* AcGaF6 in No. 166, neutral F vacancy, 24-atom supercell: MGGAC net spin magnetic moment per cell 1 Bohr magnetons, largest atomic spin magnetic moment 0.348 Bohr magnetons
* NbRhNi in No. 38: MACE-MPA-0 (machine-learned potential) modulus of rigidity (Hill average) 71.49 GPa, Young's modulus (Voigt–Reuss–Hill average) 192.3 GPa, polycrystalline Poisson's ratio ν (Hill average) 0.345
* Sc7NiBr12 in No. 148, neutral Sc vacancy (next to 5 Br and 1 Ni), 40-atom supercell: PBEsol0 net spin magnetic moment per cell 1 Bohr magnetons, largest atomic spin magnetic moment 0.672 Bohr magnetons
* HgO in No. 154, substitutional Fe impurity at the Hg site, 1/12 substitution: BEEF-vdW (remark: doubtful: the moment doesn't fit the electron count, so bands are partly filled on this k-mesh) net spin magnetic moment per cell 4.626 Bohr magnetons, largest atomic spin magnetic moment 3.748 Bohr magnetons
* KSnF3 (10-11) in No. 148, film thickness 10.7 Å: HSE06 hybrid DFT ionization potential (IP) 5.84 eV
* MgZn2HgSe2Te2 in No. 6: MACE-MPA-0 (machine-learned potential) bulk elastic modulus 42 GPa
* Ti3Mo3PtAl in No. 146: HSE06 hybrid DFT density of states within about 0.4 eV of the Fermi energy 0.646 states/eV per atom
* Li8Te3SeO16 in No. 3: HSE06 hybrid DFT (remark: doubtful: it includes the strain energy of another functional's geometry) ΔE_mix vs. P4122 Li2TeO4 and P4122 Li2SeO4 5.212 meV per atom
* Y2PdAg in Fm-3m: r2SCAN meta-GGA formation energy -0.61 eV atom⁻¹
* Ta3Pt4 (110) in No. 139, film thickness 11.9 Å: optPBE-vdW (remark: doubtful: it includes the strain energy of another functional's geometry) surface formation energy 1.93 J/m2
* Pd2Ge in No. 157: TM density of states within about 0.4 eV of the Fermi energy 0.239 states/eV per atom
* CaZnSn in No. 62: r2SCAN meta-GGA density of states within about 0.4 eV of the Fermi energy 0.217 states/eV per atom
* LaY2Ir7Cu2 in No. 12, substitutional Lu impurity at the Y site, 1/6 substitution: PET-OMAD-S (machine-learned potential) substitutional energy 0.37 eV
* NaGaO2, (010) film, approx. thickness 7 Å, K instead of the outermost Na: GGA-PBEsol electron affinity 2.49 eV
* MnS2O6F2 in No. 147, sheet, 1L: r²SCAN+rVV10 formation energy -1.78 eV atom⁻¹
* imiterite (Ag2HgS2), (010)-oriented surface, film thickness 15.7 Å: mTASK electron affinity 3.75 eV
* Cd9SnSe8 in No. 160, long dopant–dopant distance: GGA-PBEsol (remark: doubtful: the moment doesn't fit the electron count, so bands are partly filled on this k-mesh) net spin magnetic moment per cell 0.987 Bohr magnetons, largest atomic spin magnetic moment 0.115 Bohr magnetons
* CuBS2 in No. 122, substitutional Li impurity at the B site, 1/10 substitution: HSE06 hybrid DFT calculated largest gap near EF 2.817 eV, calculated E_gap (HOMO-LUMO) 0.000 eV; vs measured: CuBS2 (I-42d): optical gap = 3.61 eV (at an unstated temperature, by diffuse reflectance, on a powder)
* FeCo4, (0001) film, ~8 Å thick ({111} of the parent cubic lattice): GGA-PBEsol density of states within about 0.2 eV of the Fermi energy 1.085 states/eV per atom, spin polarization around the Fermi energy -70.47 %, largest atomic spin magnetic moment 2.617 Bohr magnetons
* NiTaO4 (100) in No. 109, film thickness 9.8 Å: HISS electron affinity 7.22 eV
* SrMg2As2 (11-20) in No. 164, film thickness 8.8 Å: HISS (remark: doubtful: it includes the strain energy of another functional's geometry) surface formation energy 0.85 J/m2
* Co6ZrSi4 in P-6m2: HSE06 hybrid DFT density of states within about 0.4 eV of the Fermi energy 0.286 states/eV per atom
* GeSi2 in No. 69, neutral Si vacancy (site 3 of 3), 60-atom supercell: r2SCAN meta-GGA calculated E_gap (HOMO-LUMO) 0.000 eV
* HfNbAg, (100) film, about 8 Å thick: vdW-DF-cx calculated band-gap energy 0.00 eV